Q: What does AM05 give for Cd2AsBr (space group #156) (in the Cd2AsCl lattice) (remark: without LO-TO splitting)?
A: The ω_max(Γ) is 220 1/cm.

Task: estimate the PBE result for Sr2SnTiO6 (space group #87) (remark: without LO-TO splitting).
Answer: ω_max(Γ) 735 1/cm

Q: What does PET-OMAD-S (machine-learned potential) give for AgW2O6 (space group #225) (remark: without LO-TO splitting)?
A: The ω_max(Γ) is 964 1/cm.

Task: estimate the MACE-MPA-0+D3(BJ) (machine-learned potential) result for ordered AlIn0.5Ga0.5O3 (space group #164) (remark: without LO-TO splitting).
Answer: ω_max(Γ) 725 1/cm

Task: estimate the PET-OMAD-S (machine-learned potential) result for ordered Ga0.5Al0.5Sb (space group #156) (-1.5% equibiaxial strain in (10-10), other strain components zero) (remark: without LO-TO splitting).
Answer: ω_max(Γ) 337 1/cm

Q: What does PET-OMAD-S+D3(BJ) (machine-learned potential) give for wurtzite gallium mononitride (biaxial ε_∥ = +1.6%, (10-10) plane) (remark: without LO-TO splitting)?
A: The ω_max(Γ) is 661 1/cm.
In the lab, unstrained GaN (P63mc) shows a highest zone-centre phonon of 692 cm⁻¹ (300 K, inelastic x-ray scattering).

Task: estimate the PBEsol result for AlH3 (space group Pnnm) (remark: without LO-TO splitting).
Answer: ω_max(Γ) 2024 1/cm

Q: What does PET-OMat-S (machine-learned potential) give for TiTa3O8 (space group #10) (remark: without LO-TO splitting)?
A: The ω_max(Γ) is 686 1/cm.